Computed values

When Fe16Ir7Ti6 in Fm-3m is calculated with DFT (PBE), the ΔH_f is -0.14 eV per atom.

When Ge2Ni2Pt4Si in Amm2 is calculated with DFT (PBEsol), the ΔH_f is -0.49 eV per atom.

When CoMg3Si5Zn9 in P-62m is calculated with DFT (PBE), the ΔH_f is 0.03 eV per atom.

When AlCuInMn in P4mm is calculated with PET-OMat-S (machine-learned potential), the ΔH_f is -0.04 eV per atom.

We ran r2SCAN+rVV10 on AlInO3 in R3c (remark: doubtful: it includes the strain energy of another functional's geometry) and found that its ΔH_f is -2.63 eV per atom.

We ran revTPSS on magnesium dioxide in P42/mnm (remark: doubtful: it includes the strain energy of another functional's geometry) and found that its ΔH_f is -0.84 eV per atom. Measurements on MgO2 (Pa-3) find a formation enthalpy of -148.9 kcal/mol (298 K).

We ran DFT (PBE) on CoPY in P63/mmc and found that its ΔH_f is -1.08 eV per atom.

We ran r2SCAN+D3(BJ) on 2H-CuGaO2 in P63/mmc (remark: doubtful: it includes the strain energy of another functional's geometry) and found that its ΔH_f is -1.54 eV per atom.

When Ba2ZrTiO6 in P4/mmm is calculated with DFT (PBE), the ΔH_f is -3.18 eV per atom.

When Ge2Pb2SSe7 in Cm is calculated with rev-vdW-DF2, the ΔH_f is -0.19 eV per atom.

We ran PW91 on CSn2SiO8 in P3m1 (remark: doubtful: it includes the strain energy of another functional's geometry) and found that its ΔH_f is -1.20 eV per atom.

We ran DFT (PBE) on HfSnPtSe6 in P3m1 (remark: doubtful: it includes the strain energy of another functional's geometry) and found that its ΔH_f is -0.67 eV per atom.

We ran DFT (PBEsol) on Ge2O6TiZr in I4mm and found that its ΔH_f is -2.26 eV per atom.

When hafnium germanate in P-4m2 is calculated with BLYP, the ΔH_f is -2.32 eV per atom.

When Al2Ga5N7 in R-3m is calculated with PET-MAD-S 1.6 (machine-learned potential), the ΔH_f is -0.56 eV per atom.

When Al5PAs3Sb in R3m is calculated with DFT (PBEsol), the ΔH_f is -0.37 eV per atom.

We ran DFT (PBEsol) on Al2BaIn2 in Imm2 and found that its ΔH_f is -0.31 eV per atom.

When ZrHfN in Pmn21 is calculated with MACE-MPA-0 (machine-learned potential), the ΔH_f is -1.28 eV per atom.

When Cu2ScAlO4 in P-3m1 is calculated with DFT (PBE), the ΔH_f is -2.16 eV per atom.

We ran PBE+D3(BJ) on Mo2S3Se in P3m1 and found that its ΔH_f is -0.93 eV per atom.

When Eu2STe in R-3m is calculated with SCAN (remark: doubtful: it includes the strain energy of another functional's geometry), the ΔH_f is -2.10 eV per atom.

We ran PBE+D3(BJ) on W2S3Se in P3m1 and found that its ΔH_f is -0.84 eV per atom.

We ran DFT (PBE) on AlGaIn2Sb4 in P1 and found that its ΔH_f is -0.13 eV per atom.

When CoGe6NiRu in P3m1 is calculated with DFT (r2SCAN), the ΔH_f is -0.05 eV per atom.

We ran SevenNet-l3i5 (machine-learned potential) on AgLiTaNbO6 in R3 and found that its ΔH_f is -2.21 eV per atom.

We ran rSCAN on AuCrTe2 in P-3m1 (remark: doubtful: it includes the strain energy of another functional's geometry) and found that its ΔH_f is -0.13 eV per atom.

When CN3Nb2Ta2 in P3m1 is calculated with DFT (PBE), the ΔH_f is -0.99 eV per atom.

When Ga2Ru in P4/mmm is calculated with DFT (PBEsol), the ΔH_f is -0.31 eV per atom. Measurements on Ga2Ru (Fddd) find a formation enthalpy of -123 kJ/mol (give or take 0.017, by direct synthesis calorimetry).

When Ag3NbS4 in P-43m is calculated with MACE-MPA-0 (machine-learned potential), the ΔH_f is -0.48 eV per atom.

We ran PET-OMAD-S (machine-learned potential) on AsB3In3Sb5 in P3m1 and found that its ΔH_f is 0.29 eV per atom.

We ran PET-MAD-S 1.6 (machine-learned potential) on Li2BaSrF6 in P4/mmm and found that its ΔH_f is -3.82 eV per atom.

We ran DFT (PBEsol) on MoO12Re3 in P4/mmm and found that its ΔH_f is -1.74 eV per atom.